Simulation summary

compound, space group, method, volume [Å³/atom], measured
γ-CuI, -, WC, 26.7, volume 27.74 Å³/atom (diffraction)
In4GaTe5, Immm, PET-MAD-S 1.6 (machine-learned potential), 29.4, -
Ga3B2P3Sb2, R3m, DFT-r2SCAN, 19.6, -
Ba3WO6, C2/m, PET-MAD-S 1.6 (machine-learned potential), 16.9, -
Ca2SiGeO6, Fm-3m, DFT (LDA), 9.5, -
V6WMn, P4/mmm, DFT-HSE06, 13.0, -
ScPtCu, I4mm, DFT-r2SCAN, 16.0, -
GeSe2, Fdd2, DFT-r2SCAN, 28.1, -
SnPO3F, P21/c, r2SCAN+rVV10, 14.5, volume 14.88 Å³/atom (diffraction)
SrCaSeS3, Aem2, DFT-HSE06, 23.4, -
Sc3RuAl3Sn2, P-62m, SevenNet-l3i5 (machine-learned potential), 19.5, -
Ba2SbAs3P2, P1, DFT-HSE06, 28.2, -
Cs3K2RbS6, Imm2, PBEsol+D3(BJ), 34.8, -
CdPbAsSb, Cc, DFT-r2SCAN, 33.2, -
Cs3RbSc4S8, R3m, DFT-r2SCAN, 25.6, -
Hg8SeS3Te4, C2, DFT (LDA), 29.4, -
CaMg3C6, Pm, DFT-HSE06, 13.6, -
In3GaAl2AsSb5, P1, MACE-MPA-0 (machine-learned potential), 31.6, -
Cs2PdS2, Cmc21, DFT-HSE06, 30.3, -
hcp Ba, P63/mmc, DFT-PBEsol, 58.3, "Ba (Im-3m): volume 62.50 Å³/atom (5 K, diffraction)"
Nb2Co2SiGe, P-4m2, MACE-MPA-0 (machine-learned potential), 15.5, -
Ni4ZnAl3, P4/mmm, SevenNet-0 (machine-learned potential), 12.1, -
Ca6Sc2N2BiSb3, C2, DFT-PBEsol, 23.8, -
CsRb3Br4F4, Amm2, DFT-PBEsol, 27.3, -
Ba3Zn2Ge2, Immm, DFT-r2SCAN, 31.0, -
SrLa2, P-3m1, DFT-r2SCAN, 43.1, -
ScInN2, Pmc21, GAM, 15.6, -
Zr3PdNi3P4, Pm, DFT-r2SCAN, 15.2, -
BaSr3Sb2O, I4mm, DFT (LDA), 30.1, -
half-Heusler HfIrAs, -, DFT (LDA), 18.2, -
Y5Bi4Sb, Immm, DFT-PBEsol, 30.0, -
Ag7AuGa2Sb, Cm, MACE-MPA-0 (machine-learned potential), 18.5, -